{"formula": "W3MoO12", "sg": "P4mm, #99", "xc": "GGA-PBEsol", "E_f [eV per atom]": -2.16}
{"formula": "NbN", "sg": "Fm-3m", "xc": "PBE+SOC", "density of electronic states g(E) within roughly 0.2 eV on either side of the Fermi level [states/eV per atom]": 0.437, "mean Fermi velocity ⟨vF⟩ [10⁵ m/s]": 8.849}
{"formula": "CaMgTe2Se8", "sg": "I-4", "case": "at 4 GPa", "xc": "PET-MAD-S 1.6 (machine-learned potential)", "cell volume per atom [Å3/atom]": 24.6}
{"formula": "Ga2AlP3", "sg": "P3m1, #156", "xc": "HSE06@PBE", "theoretical smallest direct gap [eV]": 2.232}
{"formula": "WO3", "sg": "P4/nmm", "case": "+1.6% biaxial strain in the (001) plane", "xc": "LDA", "ε⊥ (normal to the (001) plane) [%]": -1.090}
{"formula": "Hf2TiSiO8", "sg": "I-4m2, #119", "case": "-2.4% strain applied along the [110] axis", "xc": "PET-OMat-S (machine-learned potential)", "strain energy per atom [meV/atom]": 3.002, "longitudinal stress in uniaxial tension (+) or compression (−) [GPa]": -3.406}
{"formula": "2H-WSSe", "case": "sheared by +1.5% between the [1-100] and [11-20] axes", "xc": "GFN1-xTB (tight binding)", "remark": "without LO-TO splitting", "ω_max(Γ) [cm-1]": 419, "measured": "WSSe (P3m1): highest zone-centre phonon = 422 cm⁻¹ (film, 1 layer, 10 K, Raman)"}
{"formula": "Sr6Ru2ZnO12", "sg": "C2/m, #12", "case": "+2.25% (001) biaxial strain, out-of-plane dimension fixed", "xc": "PET-OMat-S (machine-learned potential)", "strain energy per atom [meV/atom]": 8.867, "mean in-plane stress σ∥ (positive = tensile) [GPa]": 4.192}